Calculated properties

Within r²SCAN+U, Ni3Pt2O8 [C2/m] is found to have a crystallographic density D_x of 7.68 g cm⁻³ and an energy above the convex hull of competing phases of 52 meV atom⁻¹.
Within PBEsol, Ti5FeGe2 [Cmcm] is found to have a magnetic moment of 0.00 μB/atom.
K3Au4 [R-3m] was studied in a learned potential, harmonic, on a structure that the potential relaxed and DFT didn't, where its MLIP-predicted lowest ω_opt(Γ) (< 0 if imaginary) equals 18 1/cm, its ω_max(Γ) (MLIP, no LO-TO splitting) equals 193 1/cm, its lowest phonon frequency at cell-doubling wavevectors from a machine-learning potential (negative if imaginary) equals 8 1/cm, its imaginary soft-mode frequency from an ML potential (most negative value, 0 if none) equals 0 1/cm, its upper limit of the phonon spectrum predicted by an ML potential equals 193 1/cm and its average phonon frequency from a machine-learning interatomic potential equals 93 1/cm.
Within r²SCAN+U+rVV10, MgMnF4 [P21/c] is found to have a largest site-resolved magnetic moment of 4.22 Bohr magnetons, a μ_0M of 0.00 T and a min(E_non-FM) − E_FM of -10 meV per magnetic atom.
Ca2VSbO6 [P2_1] (no spin) was studied in r²SCAN, where its mean atomic volume equals 14.8 Å^3/atom.
K4AuTlSn3 [Cc] was studied in r²SCAN, where its calculated band gap equals 0.60 eV.
BaMnO2 [P41212] was studied in r²SCAN, where its calculated band gap equals 1.59 eV.
Within r²SCAN+U, KV3O6 [P1] is found to have a formation energy of -2.42 eV/atom.
ScNbSb [I4/mmm] was studied in r²SCAN, where its magnetic moment equals 0.00 μB/atom.
Within r²SCAN+U, Cs2MnVF6 [Fm-3m] is found to have an incompressibility of 71 GPa.
Within r²SCAN, LaCrO3 [Pnma] is found to have a mean atomic volume of 11.7 Å^3/atom. Experiment gives LaCrO3 (Pnma) a volume of 11.76 Å³/atom (293 K, diffraction).
Within r²SCAN+rVV10, SrGa3Te4 [P-6m2] is found to have a formation energy of -0.76 eV/atom.